Simulation summary

When a neutral missing Sb atom in Na3Ba3AsSb2 in P-62m (27-atom cell) is calculated with HSE06, the theoretical largest energy gap near the Fermi level is 0.626 eV and the theoretical gap between the highest occupied and lowest unoccupied levels is 0.000 eV.
When Cd substituting for Al in tialite (Al2TiO5) (1 in 12) is calculated with HISS, the theoretical largest energy gap near the Fermi level is 3.938 eV, the theoretical gap between the highest occupied and lowest unoccupied levels is 1.295 eV, the total magnetization of the cell is 1 μB and the maximum site-projected spin moment is 0.290 μB.
When a neutral O self-interstitial in PbFe2HfO6 in Amm2 (30-atom cell) is calculated with HSE06 (remark: not the ground state), the theoretical largest energy gap near the Fermi level is 1.880 eV, the theoretical gap between the highest occupied and lowest unoccupied levels is 1.880 eV, the total magnetization of the cell is 30 μB and the maximum site-projected spin moment is 3.966 μB.
We ran BEEF-vdW on a neutral Nb vacancy in Rb2NbSeCl5 in I4mm (36-atom cell) and found that its theoretical largest energy gap near the Fermi level is 0.739 eV and its theoretical gap between the highest occupied and lowest unoccupied levels is 0.739 eV.
When La substituting for Sr (15-fold site) in Sr2GeO4 in Ama2 (1 in 8) is calculated with B3LYP (remark: doubtful: the cell isn't fully relaxed), the theoretical largest energy gap near the Fermi level is 2.695 eV, the theoretical gap between the highest occupied and lowest unoccupied levels is 1.620 eV, the total magnetization of the cell is 1 μB and the maximum site-projected spin moment is 0.192 μB.
We ran r²SCAN+D3(BJ)-ATM on a neutral Ac self-interstitial in AcCuTeO6 in P312 (27-atom cell) and found that its theoretical largest energy gap near the Fermi level is 1.226 eV and its theoretical gap between the highest occupied and lowest unoccupied levels is 1.226 eV.
When Ba substituting for Lu (site 2 of 3) in YLuO3 in Cm (1 in 6) is calculated with DD-r²SCANH (remark: doubtful), the theoretical largest energy gap near the Fermi level is 3.198 eV.
Experiment gives ZnTe (F-43m) a band gap of 2.3 eV (bulk). When ZnTe in P6422 is calculated with DD-PBE0, the theoretical largest energy gap near the Fermi level is 0.993 eV and the theoretical gap between the highest occupied and lowest unoccupied levels is 0.993 eV.
When Ca2AgBiSe4 in P2/m is calculated with HSE06, the theoretical largest energy gap near the Fermi level is 1.635 eV and the theoretical gap between the highest occupied and lowest unoccupied levels is 1.635 eV.
We ran LDA on a neutral Mg-on-Sn antisite defect (site 1 of 2) in MgSn2ZnO4 in Pm (32-atom cell) and found that its theoretical largest energy gap near the Fermi level is 1.756 eV and its theoretical gap between the highest occupied and lowest unoccupied levels is 1.756 eV.
When N substituting for O in Rb7Au5O2 in Immm (1 in 4) is calculated with LDA (remark: doubtful: the cells may differ in a second way, such as a distortion that only some of them made, so their differences needn't come from the stated change), the theoretical largest energy gap near the Fermi level is 0.234 eV and the theoretical gap between the highest occupied and lowest unoccupied levels is 0.000 eV.
When K4Ru2OCl10 in I4/mmm is calculated with PBEsol (remark: doubtful: it relaxed to a cell whose proportions differ from the given one's by over 8%), the theoretical largest energy gap near the Fermi level is 1.026 eV and the theoretical gap between the highest occupied and lowest unoccupied levels is 0.582 eV.
We ran MN15 on Sn substituting for Si in Lu2GeSiO7 in Cm (1 in 4) and found that its theoretical largest energy gap near the Fermi level is 7.065 eV and its theoretical gap between the highest occupied and lowest unoccupied levels is 7.065 eV.
When a neutral Ga-on-As antisite defect in GaAlPAs in Pmm2 (32-atom cell) is calculated with HSE06 (remark: doubtful), the theoretical largest energy gap near the Fermi level is 0.580 eV and the total magnetization of the cell is 0.000 μB.
When a neutral Li-on-Ti antisite defect (6-fold site) in LiFeTi2O6 in R3 (40-atom cell) is calculated with r2SCAN (remark: not the ground state), the theoretical largest energy gap near the Fermi level is 0.452 eV and the theoretical gap between the highest occupied and lowest unoccupied levels is 0.000 eV.
When ScAgTe2 in P-421m is calculated with GW (G0W0@PBEsol), the theoretical largest energy gap near the Fermi level is 1.133 eV and the theoretical gap between the highest occupied and lowest unoccupied levels is 1.133 eV.
Experimentally, Mo2S3Se (alloy, P63/mmc) has an optical gap of 1.79 eV (1 layer, photoluminescence). When a neutral S vacancy (site 2 of 3) in Mo2S3Se in Pmc21 (24-atom cell) is calculated with GW (G0W0@r²SCAN), the theoretical largest energy gap near the Fermi level is 0.670 eV and the theoretical gap between the highest occupied and lowest unoccupied levels is 0.670 eV.
We ran HSE06 on a neutral Te-on-Tl antisite defect (8-fold site) in AgTl3Te2 in P21/c (24-atom cell) and found that its theoretical largest energy gap near the Fermi level is 0.833 eV and its theoretical gap between the highest occupied and lowest unoccupied levels is 0.000 eV.
We ran r²SCAN+D4 on AgInP2Se6 in P-31c and found that its theoretical largest energy gap near the Fermi level is 0.963 eV and its theoretical gap between the highest occupied and lowest unoccupied levels is 0.963 eV.
When Na2Al2SSe3 in C2 is calculated with HSE06, the theoretical largest energy gap near the Fermi level is 3.917 eV and the theoretical gap between the highest occupied and lowest unoccupied levels is 3.917 eV.
When a neutral missing Zn atom in CdZn2Se3 in I-4m2 (30-atom cell) is calculated with HSE06, the theoretical largest energy gap near the Fermi level is 1.978 eV and the theoretical gap between the highest occupied and lowest unoccupied levels is 0.000 eV.
We ran TASK on a neutral Te vacancy (site 3 of 6) in SnGe7Te8 in Pm (32-atom cell) and found that its theoretical largest energy gap near the Fermi level is 0.401 eV and its theoretical gap between the highest occupied and lowest unoccupied levels is 0.000 eV.
We ran PBEsol+D3(BJ) on delafossite CuAlO2 in R-3m and found that its theoretical largest energy gap near the Fermi level is 2.001 eV and its theoretical gap between the highest occupied and lowest unoccupied levels is 2.001 eV.
We ran LDA on Cd substituting for In in InAl3P4 in R3m (1 in 4) (remark: doubtful: the moment doesn't fit the electron count, so bands are partly filled on this k-mesh) and found that its theoretical largest energy gap near the Fermi level is 0.850 eV and its theoretical gap between the highest occupied and lowest unoccupied levels is 0.000 eV.
Experimentally, Ga0.75Al0.25As (alloy, F-43m) has a band gap of 1.81 eV (film, 300 K, direct, reflectivity). When Ga3AlAs4 in P3m1 is calculated with r2SCAN, the theoretical largest energy gap near the Fermi level is 1.072 eV and the theoretical gap between the highest occupied and lowest unoccupied levels is 1.072 eV.
We ran HLE17 on O substituting for S (site 1 of 3) in Si2S3Se in Cm (6.67% O) and found that its theoretical largest energy gap near the Fermi level is 3.354 eV and its theoretical gap between the highest occupied and lowest unoccupied levels is 3.354 eV.
When Br substituting for F (site 2 of 6) in Ba2TiOF6 in Cc (1 in 24) is calculated with MS1, the theoretical largest energy gap near the Fermi level is 3.771 eV and the theoretical gap between the highest occupied and lowest unoccupied levels is 3.771 eV.
We ran N12-SX on Se substituting for Cl (18-fold site) in Ba7F12Cl2 in P-6 (1 in 4) and found that its theoretical largest energy gap near the Fermi level is 4.449 eV, its theoretical gap between the highest occupied and lowest unoccupied levels is 1.407 eV, its total magnetization of the cell is 1 μB and its maximum site-projected spin moment is 0.535 μB.
We ran HSE06+D3(BJ) on a neutral Se vacancy (site 1 of 2) in Zn4Se3Te in Pmm2 (32-atom cell) and found that its theoretical largest energy gap near the Fermi level is 2.383 eV and its theoretical gap between the highest occupied and lowest unoccupied levels is 2.383 eV.
We ran HSE06 on a neutral B self-interstitial in RaB2SnO6 in R-3 (40-atom cell) and found that its theoretical largest energy gap near the Fermi level is 2.736 eV, its total magnetization of the cell is 1 μB and its maximum site-projected spin moment is 0.396 μB.
We ran HSE06 on Sb substituting for As (site 4 of 4) in InGa6As7 in I-4m2 (1 in 35) and found that its theoretical largest energy gap near the Fermi level is 1.022 eV and its theoretical gap between the highest occupied and lowest unoccupied levels is 1.022 eV.
We ran HSE06+D3(BJ) on Ga8TeSe5S2 in Pm and found that its theoretical largest energy gap near the Fermi level is 1.812 eV and its theoretical gap between the highest occupied and lowest unoccupied levels is 1.812 eV.